DFT results

formula & space group & case & method & remark & volume [Å³ per atom] & observed \\
\hline
WMo$_{2}$ & P4/mmm & - & PET-OMat-S (machine-learned potential) & - & 16 & - \\
Zn$_{2}$HgO$_{3}$ & C2/m & - & CAM-B3LYP+SOC & - & 12 & - \\
MgTiO$_{3}$ (magnesium titanium trioxide) & C2/m & - & PET-MAD-S 1.6 (machine-learned potential) & - & 12 & MgTiO3 (R-3): volume 10.25 Å³/atom (diffraction) \\
MgTaCu$_{4}$ & F$\bar{4}$3m & - & r2SCAN+SOC & - & 14 & - \\
SnPbSi$_{2}$Te$_{6}$ & P312 & - & r2SCAN+rVV10 & - & 33 & - \\
Na2SnCl6 & P-31m & - & SevenNet-0 (machine-learned potential) & - & 27 & - \\
InAl$_{2}$BN$_{4}$ & P$\bar{4}$2m & under an applied pressure of 10 GPa & SCAN & - & 10 & - \\
Y$_{4}$HfZrN$_{6}$ & C2/m & -2.4% (001) biaxial strain & r2SCAN & - & 13 & - \\
SrCaF$_{4}$ & Cmmm & - & PET-MAD-S 1.6 (machine-learned potential) & - & 18 & - \\
MgPtSi & F$\bar{4}$3m & - & MS1 & - & 17 & - \\
PtNiTe4 & P2/m & - & vdW-DF-cx & - & 23 & - \\
SrMgAgBi & F-43m & - & r2SCAN & - & 27 & - \\
C54 titanium digermanide & - & - & LDA & - & 15 & volume 15.97 Å³/atom (diffraction) \\
Ba$_{2}$IrO$_{6}$Zn & No. 225 & at 3 GPa & MS-B86bl & not the ground state & 13 & - \\
TiTaNi$_{2}$Al$_{4}$ & Pmm2 & - & EAM (force field) & doubtful: it relaxed to a cell whose proportions differ from the given one's by over 8% & 16 & - \\
CsInW$_{2}$O$_{8}$ & P$\bar{3}$m1 & - & PBEsol & - & 20 & - \\
YAlO$_{3}$ (yttrium monoaluminate) & Pnma & under an applied pressure of 6 GPa & LDA & - & 10 & YAlO3 (P63/mmc) at ambient pressure: volume 12.34 Å³/atom (diffraction) \\
NbRhSi & F-43m & - & LDA & - & 16 & NbRhSi (Pnma): volume 14.48 Å³/atom (diffraction) \\
Ti$_{2}$GaN & R3m & - & PBEsol & - & 13 & - \\
Sc6Sn2C & Fm-3m & - & mBEEF & - & 21 & - \\
InGa$_{4}$P$_{5}$ & Imm2 & - & PBEsol & - & 21 & - \\
Ta$_{2}$AlCo$_{5}$ & C222 & ε_[100] = -1.2%, uniaxial & MACE-MPA-0 (machine-learned potential) & - & 13 & - \\
GaSc$_{3}$N$_{4}$ & R$\bar{3}$m & - & r2SCAN & - & 11 & - \\
MgZn3Hg2O6 & Pm & - & SevenNet-l3i5+D3(BJ) (machine-learned potential) & - & 12 & - \\
VNb2TaC4 & Pmm2 & - & HSE06 & - & 11 & - \\
Hf$_{2}$Ga & I4/mcm & - & r2SCAN & - & 20 & volume 19.74 Å³/atom (diffraction) \\
hexagonal zinc telluride & P6$_{3}$mc & - & BLYP & - & 33 & volume 27.59 Å³/atom (diffraction) \\
Fr$_{2}$MoAgI$_{6}$ & Fm$\bar{3}$m & - & optB88-vdW & - & 40 & - \\
BaInAu$_{2}$Zn & I$\bar{4}$m2 & - & r2SCAN+SOC & - & 24 & - \\
CaCd$_{3}$O$_{4}$ & Pm$\bar{3}$m & - & PET-MAD-S 1.6 (machine-learned potential) & - & 13 & - \\
AlInO$_{2}$Cl$_{2}$ & Pmm2 & - & SevenNet-0+D3(BJ) (machine-learned potential) & - & 18 & - \\
Ni4Al & I4/m & - & r2SCAN & - & 11 & - \\